Calculated properties

| Formula | Space group | Case | Theory | Remark | Result | experimental value |
|---|---|---|---|---|---|---|
| FeNbO4 | Cmmm | - | DFT-PBEsol | not the ground state | cell volume per atom 11 A^3/atom | FeNbO4 (P2/c): volume 10.82 Å³/atom (diffraction) |
| GaIn2P3 | P3m1 | Si_P (site 5 of 6), 4.17% Si | LAK | doubtful | total spin magnetic moment of the cell 0.333 μ_B; max. atomic spin moment ms 0.040 μ_B | - |
| hcp Pt | P63/mmc | - | PET-MAD-S 1.6 (machine-learned potential) | - | cell volume per atom 16 A^3/atom | Pt (Fm-3m): volume 15.08 Å³/atom (diffraction) |
| PdAu2 | I4/mmm | (001) surface, 12.1 Å film | DFT-PBEsol | - | E_surf 1.3 J m⁻² | - |